PBE run on CaMgH4 (space group P2_1/m) finished: mean atomic volume = 10.7 Å^3/atom
PET-MAD-S 1.6+D3(BJ) (machine-learned potential) run on α-TiNI (space group Pmmn) finished: mean atomic volume = 20.4 Å^3/atom; vs experimental value: volume 20.68 Å³/atom (diffraction)